## zinc-blende BP [F-43m], at 3 GPa
PET-MAD-S 1.6 (machine-learned potential) results
volume: 12 Å³/atom
expt.: BP (F-43m) at ambient pressure: volume = 11.68 Å³/atom (diffraction)